ZrNb3C2N2 (space group Pm) was studied in MACE-MPA-0 (machine-learned potential), where its enthalpy of formation equals -0.64 eV per atom. BiIn5Sb4 (space group No. 160) (uniaxial strain ε = +0.75% along [0001]) was studied in PET-OMAD-S+D3(BJ) (machine-learned potential), where its volume equals 34.1 Å3/atom. Al6Ni2Ti3W (space group No. 10) was studied in PET-OMat-S (machine-learned potential), where its incompressibility equals 135 GPa. Within BLYP, nickel tungsten oxide (space group No. 13) (uniaxial strain ε = +3% along [100]) (remark: not the ground state) is found to have a maximum spin magnetic moment on a single atom of 1.565 Bohr magnetons. Experiment gives NiWO4 (P2/c) an ordered moment of 2.25 μB (for Ni, by neutron diffraction, on a single crystal). Within r2SCAN meta-GGA, double perovskite Ca2O6SiTi is found to have an electron effective mass m* of 1.10 m_e. Within DFT (PBE), Ge3Si5Ti8 (space group No. 12) (biaxially strained by -1% in the (100) plane) is found to have a strain-induced change in total energy of 1.723 meV/atom and a mean in-plane stress (negative in compression) of -1.920 GPa. Within r2SCAN+rVV10, WCrO6 (space group Pm) is found to have a volume of 14.3 Å3/atom. Within PET-OMAD-S (machine-learned potential), AlBi2HfTl (space group No. 115) (biaxially strained by -0.8% in the (100) plane) is found to have a volume of 30.7 Å3/atom. Within PET-OMAD-S (machine-learned potential), Ag5CuSn2 (space group No. 25) (-3% biaxial (100) strain at constant perpendicular cell length) is found to have a strain-induced change in total energy of 23.29 meV/atom and a mean in-plane stress (negative in compression) of -7.727 GPa. GaIn4PSb4 (space group No. 8) (biaxially strained by +1% in the (010) plane) was studied in DFT (PBE), where its distance from antimony to the furthest atom in its first coordination sphere equals 2.909 Å and its ε_⊥ (normal to the (010) plane) equals -0.596 %. Within GLLB-SC, sodium hexafluorophosphate (space group No. 225) (remark: doubtful: the pseudopotential, basis or grid may have caused an error) is found to have an electron effective mass m* of 0.77 m_e. Cu8HfSc3 (space group No. 160) was studied in PBE+rVV10L, where its density of electronic states g(E) within roughly 0.4 eV on either side of the Fermi level equals 0.891 states/eV per atom.